{"compound": "rutile GeO2", "lab value": "volume = 9.20 Å³/atom (diffraction)", "method": "LDA", "cell volume per atom [A^3/atom]": 9.2}
{"compound": "Sn2Fe3Nb2", "space_group": "R3m", "method": "HSE06", "cell volume per atom [A^3/atom]": 15.2}
{"compound": "CO2", "space_group": "Pa-3", "system": "at 4 GPa", "lab value": "CO2 (Pa-3) at ambient pressure: volume = 14.82 Å³/atom (150 K, diffraction)", "method": "HSE06+D3", "cell volume per atom [A^3/atom]": 11.9}
{"compound": "HfAgSb", "space_group": "P4/nmm", "method": "r2SCAN", "cell volume per atom [A^3/atom]": 23.2}